First-principles data

According to PBEsol, a $\mathrm{Ni_{Pt}}$ center (next to 12 Pt) in Pt$_{7}$Au (space group Fm-3m) (substituted fraction x = 1/28) has a density of states within about 0.4 eV of the Fermi level of 1.274 states/eV per atom and a spin polarisation near the Fermi level of -5.06 %.
At the PBEsol level, GaAlNAs(11-20) surface (space group P3m1) (3.6-Å-thick slab) shows an ionization potential of 5.4 eV.
At the PBEsol level, LiC$_{6}$ (space group P6/mmm) shows a volume of 8 Å³ per atom.
At the LDA level, the (001) surface of Ta3Nb2 (space group C2/m) (10.3 Å film) shows a surface energy of 2.7 J/m².
At the PBE level, the (110) surface plane of gallium(III) phosphide (GaP) (15.6-Å-thick slab) shows an ionization potential of 5.3 eV. When the (110) surface of GaP (F-43m) is measured, the ionisation energy is 6.01 eV ((110) face).
At the r²SCAN+D4 level, a neutral N interstitial in LiNO3 (space group R-3c) (30-atom cell) shows a net spin moment of the cell of 1 μB and a largest spin moment on one atom of 0.193 μB.
At the PBEsol level, ordered Zr$_{0.5}$Hf$_{0.5}$GeSi (space group C2) shows a volume of 17 Å³ per atom.
At the PET-OMAD-S (machine-learned potential) level, a $\mathrm{Ti_{Hf}}$ center in HfNbC$_{2}$ (space group P4/mmm) (substituted fraction x = 1/8) shows a substitution energy of 0.2 eV.
According to PBEsol, ordered Ga$_{0.5}$Al$_{0.5}$(100) surface (space group Aem2) (9.1-Å-thick slab) (remark: doubtful: it includes the strain energy of another functional's geometry) has a surface energy of 0.7 J/m².
According to rev-vdW-DF2, a $\mathrm{Cl_{S}}$ center (site 1 of 7) in NbW$_{3}$S$_{7}$Se (space group P3m1) (substituted fraction x = 1/21) (remark: doubtful: the average over energy may be far from the value at the Fermi level itself, and can even change the other way) has a density of states within about 0.4 eV of the Fermi level of 0.190 states/eV per atom.
At the r2SCAN level, the (001) surface plane of magnesium dicarbide (MgC$_{2}$) (space group I4/mmm) (11.2-Å-thick slab) shows a calculated smallest direct gap of 2.906 eV.
At the PBE level, Ni$_{3}$In$_{2}$Sb$_{2}$ (space group C2/m) shows a lattice constant a of 12.23 Å, a lattice constant b of 4.116 Å, a lattice constant c of 5.420 Å, a density of 8.345 g/cm³, a mean distance to the nearest neighbour of 2.630 Å and a β of the conventional cell of 108.7 °.